crystal  space group  system  method  remark  result  experiment
orthorhombic Pd₃Pt₂  Immm  (001) face, film thickness 13.9 Å  DFT (PBEsol)  -  density of states within about 0.2 eV of the Fermi level 1.959 states/eV per atom  -
fcc Ni  -  (111) face, film thickness 6.1 Å  DFT (PBE)  -  density of states within about 0.2 eV of the Fermi level 1.900 states/eV per atom; spin polarisation near the Fermi level -82.83 %; largest spin moment on one atom 0.698 μB  -
NbW2S6  Cm  sheet, 2 layers  PBE+D3(BJ)  -  density of states within about 0.2 eV of the Fermi level 0.365 states/eV per atom  -
AuCu3Sn4  P-3m1  (10-10) surface, 7.2 Å film  DFT (PBEsol)  -  density of states within about 0.2 eV of the Fermi level 0.526 states/eV per atom  -
trigonal Zr₂HfN₃  P3̄m1  (101̄0) face, film thickness 11.1 Å  DFT (PBEsol)  -  density of states within about 0.2 eV of the Fermi level 0.388 states/eV per atom  -
tetragonal Pd₂CaSi₂  I4/mmm  (100) face, film thickness 6.2 Å  DFT-LDA  doubtful  density of states within about 0.2 eV of the Fermi level 0.574 states/eV per atom  -
orthorhombic BiGaZr₂  Amm2  (010) face, film thickness 3.9 Å  DFT (PBE)  -  density of states within about 0.2 eV of the Fermi level 1.270 states/eV per atom  -
orthorhombic Ta₂HfSi₆  C222  -  WC  -  density of states within about 0.2 eV of the Fermi level 0.211 states/eV per atom  -
cubic NiCo  Fd3̄m  -  DFT (PBEsol)  -  density of states within about 0.2 eV of the Fermi level 1.074 states/eV per atom; spin polarisation near the Fermi level -74.20 %; largest spin moment on one atom 1.682 μB  NiCo (alloy, Fm-3m): ordered moment 1.8 μB (for Co, neutron diffuse scattering)
Mn3Pd2Au  Cmmm  (010) surface, 12.0 Å film  DFT (PBE)  -  density of states within about 0.2 eV of the Fermi level 0.602 states/eV per atom; spin polarisation near the Fermi level -68.58 %; largest spin moment on one atom 4.274 μB  -
Ag  -  (10-10) film, about 10 Å thick  DFT (PBE)  -  density of states within about 0.2 eV of the Fermi level 0.288 states/eV per atom  -
fluorite-type CuAl₂  Fm3̄m  (110) face, film thickness 8.1 Å  DFT (PBEsol)  -  density of states within about 0.2 eV of the Fermi level 0.479 states/eV per atom  -
TiSeTe  P3m1  sheet, 1 layer  PBE+rVV10L  -  density of states within about 0.2 eV of the Fermi level 0.452 states/eV per atom  -
monoclinic FeCo  P2₁/m  -  DFT (PBE)  -  density of states within about 0.2 eV of the Fermi level 0.856 states/eV per atom; mean Fermi velocity 3.333 10⁵ m/s; spin polarisation near the Fermi level -65.00 %; largest spin moment on one atom 2.662 μB  FeCo (Pm-3m): ordered moment 2.8 μB (for Fe, ordered alloy, approximate, neutron diffraction and magnetization)
orthorhombic NbZr₂CN₂  Imm2  (010) face, film thickness 9.1 Å  r²SCAN+rVV10  -  density of states within about 0.2 eV of the Fermi level 0.339 states/eV per atom  -
NiAs-type CrTe  -  -  DFT (PBE)  -  density of states within about 0.2 eV of the Fermi level 0.558 states/eV per atom; mean Fermi velocity 3.750 10⁵ m/s; spin polarisation near the Fermi level 41.72 %; largest spin moment on one atom 3.361 μB  ordered moment 2.45 μB (NiAs type, for Cr)